Simulation summary

crystal, space group, system, method, result, experimental value
YZnPO, R-3m, -, r²SCAN+rVV10, bulk modulus 112 GPa, -
Sc3MgAu4, Im-3m, spin-orbit: if heavy, "the bands' velocities (r²SCAN, with PBEsol's spin-orbit correction)", plasma energy in r2SCAN 5.61 eV, -
bixbyite diindium trioxide, -, -, "r²SCANh, of the electrons alone, at long wavelengths", birefringence 0.000; refractive index 2.014, "refractive index = 2.093 (at 589.3 nm, minimum-deviation prism)"
gamma-Fe2WO6, -, -, r²SCAN+U, free path beyond which half of the heat is carried at 300 K by the Boltzmann equation in r2SCAN+U 41.7 nm; share of the heat-carrying phonons' scattering that is by four-phonon collisions at 300 K by the Boltzmann equation in r2SCAN+U 6.0 %; rise in the lattice thermal conductivity in r2SCAN+U at 300 K with one isotope of each element 0.57 %, -